DFT results

PBE+U run on natalyite (NaVSi2O6) finished: elastic stiffness constant C33 = 258 GPa, elastic stiffness constant C44 = 62.3 GPa, elastic stiffness constant C66 = 88.0 GPa
vdW-DF-cx run on C16 Zr2Ni (I4/mcm) finished: elastic stiffness constant C33 = 173 GPa, elastic stiffness constant C44 = 27.8 GPa, elastic stiffness constant C66 = 9.8 GPa [experiment: C33 144.8 GPa (single crystal, 293 K), C44 23.99 GPa (single crystal, 293 K), C66 9.66 GPa (single crystal, 293 K)]
optB86b-vdW run on wurtzite BeO (P63mc) finished: elastic stiffness constant C33 = 477 GPa, elastic stiffness constant C44 = 138 GPa, elastic stiffness constant C66 = 158 GPa [experiment: C33 491.6 GPa (single crystal, 300 K), C44 147.7 GPa (wurtzite, single crystal, 298 K, adiabatic), C66 152 GPa (single crystal)]
AM05 run on beta′-CuZn finished: elastic stiffness constant C33 = 145 GPa, elastic stiffness constant C44 = 99.4 GPa, elastic stiffness constant C66 = 99.4 GPa [experiment: C44 82.2 GPa (beta-brass, single crystal, 298 K, ultrasonic pulsing)]
optB88-vdW run on NaMgF3 (Pnma) finished: elastic stiffness constant C33 = 120 GPa, elastic stiffness constant C44 = 39.6 GPa, elastic stiffness constant C66 = 45.3 GPa
rev-vdW-DF2 run on SrGeO3 (Pm-3m) finished: elastic stiffness constant C33 = 301 GPa, elastic stiffness constant C44 = 147 GPa, elastic stiffness constant C66 = 147 GPa
optB88-vdW run on C15 HfV2 (Fd-3m) finished: elastic stiffness constant C33 = 156 GPa, elastic stiffness constant C44 = 2.2 GPa, elastic stiffness constant C66 = 2.2 GPa [experiment: C44 17 GPa (Laves C15, 200 K)]
OFR2 run on hexagonal close-packed Tc finished: elastic stiffness constant C33 = 581 GPa, elastic stiffness constant C44 = 126 GPa, elastic stiffness constant C66 = 133 GPa
PBE0 run on AlB2-type ZrB2 finished: elastic stiffness constant C33 = 475 GPa, elastic stiffness constant C44 = 277 GPa, elastic stiffness constant C66 = 282 GPa [experiment: C33 436 GPa (single crystal, 300 K, rectangular parallelepiped resonance), C44 248 GPa (hexagonal), C66 255.4 GPa (single crystal, 300 K, rectangular parallelepiped resonance)]
SCAN run on perovskite NaMnF3 finished: elastic stiffness constant C33 = 98.8 GPa, elastic stiffness constant C44 = 23.1 GPa, elastic stiffness constant C66 = 27.6 GPa
PBE+D3 run on O'3-NaNiO2 (C2/m) finished: elastic stiffness constant C33 = 195 GPa, elastic stiffness constant C44 = 67.6 GPa, elastic stiffness constant C66 = 79.5 GPa
GGA-PBE run on Li2GeO3 (Cmc21) finished: elastic stiffness constant C33 = 127 GPa, elastic stiffness constant C44 = 50.6 GPa, elastic stiffness constant C66 = 35.8 GPa
r2SCAN+D3 run on stolzite (PbWO4) (remark: D3 may have made this false) finished: elastic stiffness constant C33 = 100 GPa, elastic stiffness constant C44 = 26.6 GPa, elastic stiffness constant C66 = 43.3 GPa
vdW-DF3-opt2 run on HgTe (F-43m) finished: elastic stiffness constant C33 = 47.1 GPa, elastic stiffness constant C44 = 18.1 GPa, elastic stiffness constant C66 = 18.1 GPa [experiment: C44 20.5 GPa (zincblende, 300 K)]
rVV10 run on cubic perovskite KMnF3 (Pm-3m) finished: elastic stiffness constant C33 = 120 GPa, elastic stiffness constant C44 = 22.9 GPa, elastic stiffness constant C66 = 22.9 GPa [experiment: C44 25.6 GPa (cubic, single crystal, Brillouin scattering)]
r2SCAN+D3 run on CsSCN (Pnma) finished: elastic stiffness constant C33 = 30.9 GPa, elastic stiffness constant C44 = 2.9 GPa, elastic stiffness constant C66 = 3.7 GPa
rVV10 run on rock-salt LaS (Fm-3m) finished: elastic stiffness constant C33 = 193 GPa, elastic stiffness constant C44 = 22.0 GPa, elastic stiffness constant C66 = 22.0 GPa
BEEF-vdW run on dimorphite (As4S3) (Pnma) finished: elastic stiffness constant C33 = 5.8 GPa, elastic stiffness constant C44 = 2.6 GPa, elastic stiffness constant C66 = 2.7 GPa
r²SCAN run on chalcopyrite CuGaTe2 finished: elastic stiffness constant C33 = 78.8 GPa, elastic stiffness constant C44 = 37.6 GPa, elastic stiffness constant C66 = 38.0 GPa
HSE06+D3 run on ε-FeSi finished: elastic stiffness constant C33 = 362 GPa, elastic stiffness constant C44 = 152 GPa, elastic stiffness constant C66 = 152 GPa [experiment: C44 125.2 GPa (single crystal, 300 K)]
r2SCAN0 run on GdAlO3 perovskite (Pnma) finished: elastic stiffness constant C33 = 421 GPa, elastic stiffness constant C44 = 158 GPa, elastic stiffness constant C66 = 170 GPa
PBE+D3 run on cubic BAs finished: elastic stiffness constant C33 = 278 GPa, elastic stiffness constant C44 = 153 GPa, elastic stiffness constant C66 = 153 GPa [experiment: C44 149 GPa (cubic, single crystal, 298 K)]
rev-vdW-DF2 run on hcp Hf (P63/mmc) finished: elastic stiffness constant C33 = 203 GPa, elastic stiffness constant C44 = 50.6 GPa, elastic stiffness constant C66 = 56.5 GPa [experiment: C33 196.9 GPa (single crystal, 298 K), C44 55.7 GPa (single crystal, 300 K), C66 52 GPa (hcp, single crystal, 298 K, contains 4.1 mass% Zr)]
SCAN run on perovskite SmScO3 finished: elastic stiffness constant C33 = 305 GPa, elastic stiffness constant C44 = 91.5 GPa, elastic stiffness constant C66 = 109 GPa